DFT results

Compound  Symmetry  System  Functional  Result  measured
In2Ga2Se3Te  Cm  +2% biaxial strain in the (100) plane  r²SCAN+D3(BJ)  lattice parameter a 16.54 angstrom; unit cell dimension b 4.056 angstrom; unit-cell parameter c 7.040 angstrom; mass per unit volume 5.213 g/cm³; avg. NN distance rNN 2.555 angstrom; minimum distance from Ga to its nearest neighbors 2.470 angstrom  -
AsP  No. 164  at 2 GPa  r²SCAN+D3(BJ)  lattice parameter a 3.411 angstrom; unit-cell parameter c 8.232 angstrom; mass per unit volume 4.241 g/cm³; avg. NN distance rNN 2.358 angstrom; minimum distance from P to its nearest neighbors 2.358 angstrom; largest P–ligand distance in the first coordination shell 2.358 angstrom  -
Nb2PdSi2  No. 71  -  r2SCAN meta-GGA  lattice parameter a 3.770 angstrom; unit cell dimension b 5.224 angstrom; unit-cell parameter c 7.724 angstrom; mass per unit volume 7.608 g/cm³; avg. NN distance rNN 2.486 angstrom; minimum distance from Nb to its nearest neighbors 2.694 angstrom  -
TiO  No. 189  -  r2SCAN meta-GGA  lattice parameter a 4.978 angstrom; unit-cell parameter c 2.868 angstrom; mass per unit volume 5.170 g/cm³; avg. NN distance rNN 2.008 angstrom; minimum distance from Ti to its nearest neighbors 1.963 angstrom; largest Ti–ligand distance in the first coordination shell 2.097 angstrom  a = 4.994, c = 2.877 Å (single crystal, X-ray diffraction); TiO (B1, Fm-3m): density = 4.98 g/cm³ (298 K)
B7P2As3Sb2  No. 160  +3.6% biaxial strain in the (11-20) plane  r2SCAN meta-GGA  lattice parameter a 3.519 angstrom; unit-cell parameter c 61.11 angstrom; mass per unit volume 4.710 g/cm³; avg. NN distance rNN 2.087 angstrom; minimum distance from Sb to its nearest neighbors 2.190 angstrom; largest Sb–ligand distance in the first coordination shell 2.380 angstrom  -
Ca2SeTe  R-3m  -  r2SCAN meta-GGA  lattice parameter a 4.348 angstrom; unit-cell parameter c 21.39 angstrom; mass per unit volume 4.078 g/cm³; avg. NN distance rNN 3.047 angstrom  -
NaCaLuH6  No. 174  -0.5% biaxial strain in the (0001) plane  r2SCAN meta-GGA  lattice parameter a 5.720 angstrom; unit-cell parameter c 3.388 angstrom; mass per unit volume 4.223 g/cm³; avg. NN distance rNN 2.176 angstrom; minimum distance from Na to its nearest neighbors 2.213 angstrom; largest Na–ligand distance in the first coordination shell 2.213 angstrom  -
Zr4SnC2As  No. 187  -  r2SCAN meta-GGA  lattice parameter a 3.431 angstrom; unit-cell parameter c 13.59 angstrom; mass per unit volume 6.984 g/cm³; avg. NN distance rNN 2.485 angstrom  -
Rh3Pt3Au2Zn4  I4/mmm  -0.8% uniaxial strain along [001]  r2SCAN meta-GGA  lattice parameter a 4.225 angstrom; unit-cell parameter c 19.47 angstrom; mass per unit volume 14.81 g/cm³; avg. NN distance rNN 2.616 angstrom; minimum distance from Rh to its nearest neighbors 2.575 angstrom; largest Rh–ligand distance in the first coordination shell 3.003 angstrom  -
HfZrO4  I-4m2  at 2.5 GPa  r2SCAN meta-GGA  lattice parameter a 3.984 angstrom; unit-cell parameter c 10.53 angstrom; mass per unit volume 6.634 g/cm³; avg. NN distance rNN 2.054 angstrom; minimum distance from Hf to its nearest neighbors 2.048 angstrom; largest Hf–ligand distance in the first coordination shell 2.108 angstrom  -
Mn2PtGe  No. 123  -  r2SCAN meta-GGA  lattice parameter a 3.927 angstrom; unit-cell parameter c 3.864 angstrom; mass per unit volume 10.52 g/cm³; avg. NN distance rNN 2.755 angstrom; minimum distance from Mn to its nearest neighbors 2.755 angstrom; largest Mn–ligand distance in the first coordination shell 2.777 angstrom  -
Ca2NiN2  No. 139  -  r2SCAN meta-GGA  lattice parameter a 3.558 angstrom; unit-cell parameter c 12.07 angstrom; mass per unit volume 3.628 g/cm³; avg. NN distance rNN 2.027 angstrom  a = 3.572, c = 12.194 Å (powder XRD)
KNaNb2O6  Pm  -1.5% biaxial strain in the (001) plane  r2SCAN meta-GGA  lattice parameter a 3.990 angstrom; unit cell dimension b 3.881 angstrom; unit-cell parameter c 8.153 angstrom; mass per unit volume 4.523 g/cm³; avg. NN distance rNN 2.027 angstrom; minimum distance from Na to its nearest neighbors 2.482 angstrom  unstrained Na0.5K0.5NbO3 (alloy, Amm2): density = 4.46 g/cm³ (ceramic, hot pressed, 98.9% dense)
HfZr3Se6Te2  P3m1  +0.75% biaxial strain in the (0001) plane  r²SCAN+D3(BJ)  lattice parameter a 3.852 angstrom; unit-cell parameter c 25.29 angstrom; mass per unit volume 6.036 g/cm³; avg. NN distance rNN 2.724 angstrom; minimum distance from Te to its nearest neighbors 2.882 angstrom; largest Te–ligand distance in the first coordination shell 2.908 angstrom  -
KLa2NbO6  No. 12  +1% biaxial strain in the (001) plane  HSE06 hybrid DFT  lattice parameter a 12.87 angstrom; unit cell dimension b 5.837 angstrom; unit-cell parameter c 8.847 angstrom; mass per unit volume 5.268 g/cm³; avg. NN distance rNN 2.128 angstrom; minimum distance from K to its nearest neighbors 2.645 angstrom  -
PbCdSe2  No. 166  -  r2SCAN meta-GGA  lattice parameter a 4.194 angstrom; unit-cell parameter c 20.56 angstrom; mass per unit volume 7.595 g/cm³; avg. NN distance rNN 2.921 angstrom; minimum distance from Pb to its nearest neighbors 3.067 angstrom; largest Pb–ligand distance in the first coordination shell 3.067 angstrom  -
Cs4AuI2Cl  P2/m  -  r2SCAN meta-GGA  lattice parameter a 9.134 angstrom; unit cell dimension b 5.264 angstrom; unit-cell parameter c 9.140 angstrom; mass per unit volume 4.076 g/cm³; avg. NN distance rNN 3.657 angstrom; cell angle beta (conventional cell) 109.4 °  -
CdMg4S2Se3  No. 160  -  r2SCAN meta-GGA  lattice parameter a 4.155 angstrom; unit-cell parameter c 50.82 angstrom; mass per unit volume 3.347 g/cm³; avg. NN distance rNN 2.507 angstrom  -
bcc Mo  -  -  r2SCAN meta-GGA  lattice parameter a 3.150 angstrom; mass per unit volume 10.20 g/cm³; avg. NN distance rNN 2.728 angstrom; minimum distance from Mo to its nearest neighbors 2.728 angstrom; largest Mo–ligand distance in the first coordination shell 2.728 angstrom  a = 3.14 Å, density = 10220 kg/m³ (>99% pure)
TiNb3  No. 123  -  r2SCAN meta-GGA  lattice parameter a 4.646 angstrom; unit-cell parameter c 3.280 angstrom; mass per unit volume 7.657 g/cm³; avg. NN distance rNN 2.844 angstrom  -
Zn4S3Te  No. 156  -  r2SCAN meta-GGA  lattice parameter a 3.939 angstrom; unit-cell parameter c 12.91 angstrom; mass per unit volume 4.644 g/cm³; avg. NN distance rNN 2.364 angstrom  -
stannite-type Cu2ZnGeS4  -  -0.5% biaxial strain in the (001) plane  HSE06 hybrid DFT  lattice parameter a 5.281 angstrom; unit-cell parameter c 10.79 angstrom; mass per unit volume 4.340 g/cm³; avg. NN distance rNN 2.273 angstrom; minimum distance from S to its nearest neighbors 2.241 angstrom; largest S–ligand distance in the first coordination shell 2.361 angstrom  unstrained Cu2ZnGeS4 (I-42m): a = 5.342 Å (reported as stannite, Cu/Zn disorder likely, X-ray diffraction); unstrained Cu2ZnGeS4 (stannite, I-42m): density = 4.354 g/cm³ (300 K, X-ray)
In4PAsSb2  No. 38  -  r2SCAN meta-GGA  lattice parameter a 4.439 angstrom; unit cell dimension b 8.879 angstrom; unit-cell parameter c 12.59 angstrom; mass per unit volume 5.414 g/cm³; avg. NN distance rNN 2.672 angstrom  -
RbAuC2  No. 123  -3% uniaxial strain along [001]  r2SCAN meta-GGA  lattice parameter a 4.495 angstrom; unit-cell parameter c 5.035 angstrom; mass per unit volume 5.003 g/cm³; avg. NN distance rNN 1.898 angstrom; minimum distance from C to its nearest neighbors 1.224 angstrom; largest C–ligand distance in the first coordination shell 1.224 angstrom  -
Ba2TaSnO6  No. 123  -  r2SCAN meta-GGA  lattice parameter a 4.153 angstrom; unit-cell parameter c 8.418 angstrom; mass per unit volume 7.668 g/cm³; avg. NN distance rNN 2.212 angstrom; minimum distance from O to its nearest neighbors 1.957 angstrom; largest O–ligand distance in the first coordination shell 2.076 angstrom  -
CaLaRu2Sn2  No. 99  -  r2SCAN meta-GGA  lattice parameter a 4.592 angstrom; unit-cell parameter c 6.978 angstrom; mass per unit volume 6.982 g/cm³; avg. NN distance rNN 2.818 angstrom; minimum distance from Ru to its nearest neighbors 2.682 angstrom; largest Ru–ligand distance in the first coordination shell 2.686 angstrom  -
MgScCu2  No. 71  -  r2SCAN meta-GGA  lattice parameter a 4.492 angstrom; unit cell dimension b 4.495 angstrom; unit-cell parameter c 6.333 angstrom; mass per unit volume 5.100 g/cm³; avg. NN distance rNN 2.746 angstrom; mean bond length at the Mg site for 8-fold coordination 2.749 angstrom  -
CaMg2Sb2  No. 12  -  GGA-PBEsol  lattice parameter a 8.034 angstrom; unit cell dimension b 4.648 angstrom; unit-cell parameter c 7.462 angstrom; mass per unit volume 3.960 g/cm³; avg. NN distance rNN 2.919 angstrom; mean bond length at the Mg site for 4-fold coordination 2.860 angstrom  CaMg2Sb2 (Al2CaSi2 type, P-3m1): density = 3.95 g/cm³ (direct density measurement)
Pd5In  No. 10  -  r2SCAN meta-GGA  lattice parameter a 3.954 angstrom; unit cell dimension b 4.014 angstrom; unit-cell parameter c 6.215 angstrom; mass per unit volume 11.49 g/cm³; avg. NN distance rNN 2.776 angstrom; mean bond length at the In site for 12-fold coordination 2.811 angstrom  -
Cd4ZnS2Se3  No. 44  -  r2SCAN meta-GGA  lattice parameter a 4.186 angstrom; unit cell dimension b 20.99 angstrom; unit-cell parameter c 5.932 angstrom; mass per unit volume 5.199 g/cm³; avg. NN distance rNN 2.500 angstrom  -
MnNi3  No. 166  -  r2SCAN meta-GGA  lattice parameter a 5.015 angstrom; unit-cell parameter c 6.145 angstrom; mass per unit volume 8.597 g/cm³; avg. NN distance rNN 2.508 angstrom; mean bond length at the Mn site for 12-fold coordination 2.508 angstrom  -
ZrAuAg2  Pmm2  -  r2SCAN meta-GGA  lattice parameter a 3.062 angstrom; unit cell dimension b 3.724 angstrom; unit-cell parameter c 6.538 angstrom; mass per unit volume 11.23 g/cm³; avg. NN distance rNN 2.867 angstrom  -